compound; symmetry; case; method; remark; result; experiment
C1 N2 Ta2 V1; Amm2; -; PBEsol; -; "mean density of states in a window of roughly ±0.2 eV centred on EF 0.206 states/eV per atom; Hill-averaged shear modulus GH 174.2 GPa; Young's modulus (Voigt–Reuss–Hill average) 440.4 GPa; Drude plasma energy ħω_p averaged over directions 3.535 eV; ρ × λ (directional average) 20.45 10⁻¹⁶ Ω m²; ν_VRH 0.264"; -
ordered Sc₀.₅Al₀.₅N; P3m1; -; PET-OMAD-S (machine-learned potential); -; "single-crystal elastic constant C44 69.49 GPa; ν_VRH 0.320; longitudinal acoustic velocity (polycrystalline average) 8.566 km s⁻¹; transverse wave speed cT in a polycrystalline solid 4.403 km s⁻¹; Debye temperature from elastic constants 636.8 K"; -
brucite (MgH₂O₂); -; -; GW (G₀W₀@PBE); -; calculated minimum vertical band gap 7.466 eV; -
hcp Mg; -; +3% biaxial strain parallel to (101̄0); PBE+rVV10L; -; lowest optical phonon frequency at Γ (imaginary shown as negative) 108.3 cm^-1; -
clausthalite (PbSe); -; +2.25% biaxial strain parallel to (001); GFN1-xTB (tight binding); -; atomic volume 27 Å³/atom; unstrained PbSe (Fm-3m): volume = 28.67 Å³/atom (298 K, diffraction)
Ba3 Cd1 F8; Pm3̄m; -; LDA; -; Debye temperature from elastic constants 285.5 K; -
L12 LaPd3; Pm-3m; -; rSCAN; doubtful: it includes the strain energy of another functional's geometry; formation energy -0.8 eV per atom; -
zinc-blende AlAs; -; at p = 3 GPa; GW (G₀W₀@PBEsol); -; calculated minimum vertical band gap 3.239 eV; AlAs (cubic, F-43m) at ambient pressure: smallest direct gap = 2.95 eV
N4 Nb1 Ti3; Pm3̄m; -; PBEsol; -; atomic volume 10 Å³/atom; -
TaMo; Pm-3m; 1 + 1 superlattice; PBEsol; doubtful; electron-phonon mass enhancement parameter λ 0.256; -
beta-Si₃N₄; -; initial structure: P63; PBEsol; -; "theoretical density 3.177 g/cm3; average distance from each atom to its closest neighbor 1.737 Å; cell parameter a 7.627 Å; unit-cell parameter c 2.911 Å; d_min(Si–any atom) 1.734 Å"; density = 3.2 g/cm³ (β, whisker), a = 7.607, c = 2.911 Å (β, ceramic, sintered with BeO and MgO additions, X-ray diffraction)
HgF2; Fm-3m; -; PBEsol+D3(BJ); -; calculated band-gap energy 0.9 eV; -
Ta3TiC4; Cmmm; -; r2SCAN; -; atomic volume 11 Å³/atom; -
B1 Nb1 Ti1; P3m1; with the lattice vectors of TiNbC; PBE; -; "mean density of states in a window of roughly ±0.2 eV centred on EF 0.714 states/eV per atom; average electron speed at the Fermi level 2.670 10⁵ m/s"; -
C1 N1 Na1 O1; R3m; +1.5% biaxial strain parallel to (0001); mBJ; -; me* 0.71 m_e; -
InBAs2; P-4m2; -; PET-OMAD-S (machine-learned potential); -; "single-crystal elastic constant C44 54.94 GPa; ν_VRH 0.295; Vickers hardness HV from an empirical formula 5.511 GPa; longitudinal acoustic velocity (polycrystalline average) 4.699 km s⁻¹; transverse wave speed cT in a polycrystalline solid 2.534 km s⁻¹; Debye temperature from elastic constants 309.6 K"; -